Calculated properties

Q: What does r2SCANh give for rhombohedral nickel zinc titanium oxide NiZnTi2O6 [R3, rhombohedral]?
A: The net magnetization is 0.20 μB/atom.

Task: estimate the r²SCAN result for tetragonal intermetallic TaAgCo2 [P4/mmm, tetragonal] (on the lattice of TaRuCo2).
Answer: net magnetization 0.00 μB/atom

Task: estimate the AM05 result for cubic strontium manganese tungsten oxide Sr2MnWO6 [Fm-3m, cubic] (on the lattice of Sr2CuWO6).
Answer: net magnetization 0.42 μB/atom

Task: estimate the r²SCAN result for hexagonal yttrium manganese cobalt oxide Y2MnCoO6 [P-6m2, hexagonal] (+1% biaxial strain in the (11-20) plane) (remark: not the ground state).
Answer: net magnetization 0.77 μB/atom

Q: What does HSEsol give for CuV2S4 [Fd-3m] (at 1.5 GPa)?
A: The net magnetization is 0.43 μB/atom.

Task: estimate the GGA-PBEsol result for Au2MnGeS4 [I-42m].
Answer: net magnetization 0.61 μB/atom

Q: What does AM05 give for Cu4GaAsO8 [I-4m2]?
A: The net magnetization is 0.21 μB/atom.

Q: What does GGA-PBEsol give for CoCu2 [I4/mmm]?
A: The net magnetization is 0.56 μB/atom.

Q: What does GGA-PBE give for monoclinic iron rhodium boride FeRh6B3 [Cm, monoclinic]?
A: The net magnetization is 0.39 μB/atom.
Experimentally, FeRh6B3 (alloy, P63mc) has a saturation moment per atom of 0.36 μB (magnetisation measurement).

Q: What does GGA-PBEsol give for tetragonal lead cobalt zinc sulfide Pb2CoZnS4 [P4/mmm, tetragonal] (at 1 GPa)?
A: The net magnetization is 0.21 μB/atom.

Q: What does DFT-LDA give for monoclinic intermetallic Fe3Co2Pd5 [C2/m, monoclinic] (+1.6% biaxial strain in the (100) plane)?
A: The net magnetization is 1.45 μB/atom.

Q: What does PBE+U give for SrBVO5 [P3121]?
A: The net magnetization is 0.00 μB/atom.

Q: What does GGA-PBE give for hexagonal magnesium nickel carbide MgNi3C2 [P6422, hexagonal]?
A: The net magnetization is 0.00 μB/atom.

Q: What does GGA-PBE give for rhombohedral lithium nickel silicide LiNi6Si4 [R-3m, rhombohedral]?
A: The net magnetization is 0.00 μB/atom.

Task: estimate the GGA-PBEsol result for D03-ordered triiron aluminide (at 12 GPa).
Answer: net magnetization 1.40 μB/atom
When Fe3Al (Fm-3m) at ambient pressure is measured, the saturation moment per atom is 1.3 μB.

Task: estimate the GGA-PBEsol result for hexagonal intermetallic NiCu [P-6m2, hexagonal] (on the lattice of NiPt) (remark: doubtful).
Answer: net magnetization 0.08 μB/atom

Q: What does GGA-PBE give for orthorhombic intermetallic CoFe [Cmmm, orthorhombic] (-1% biaxial strain in the (001) plane)?
A: The net magnetization is 2.18 μB/atom.
As measured, unstrained CoFe (ordered CsCl type, Pm-3m) has a saturation moment per atom of 2.5 μB (298 K, atomically ordered, approximate value).

Task: estimate the GGA-PBEsol result for monoclinic intermetallic FePtPdNi [P2/m, monoclinic].
Answer: net magnetization 1.10 μB/atom

Q: What does r²SCAN give for cubic chromium indium oxide CrIn2O4 [Fd-3m, cubic] (remark: not the ground state)?
A: The net magnetization is 0.00 μB/atom.

Q: What does PBE+U give for orthorhombic cobalt hafnium oxide Co2HfO5 [Cmcm, orthorhombic]?
A: The net magnetization is 0.00 μB/atom.

Task: estimate the MS2 result for CuAl2-type chromium diantimonide (spins alternating (100) planes).
Answer: net magnetization 0.00 μB/atom
In experiments on CrSb2 (I4/mcm), the saturation moment per atom is 0.4 μB (saturation moment).

Task: estimate the HSE result for orthorhombic AsFV [Cmmm, orthorhombic] (remark: not the ground state).
Answer: net magnetization 0.77 μB/atom

Task: estimate the MS2 result for hexagonal molybdenum iron boride MoFeB [P-62m, hexagonal] (on the lattice of NbFeB) (remark: doubtful).
Answer: net magnetization 0.44 μB/atom

Q: What does optB86b-vdW give for tetragonal ordered Co2Sb0.75As0.25 [P4mm, tetragonal] (spins ferromagnetic)?
A: The net magnetization is 0.49 μB/atom.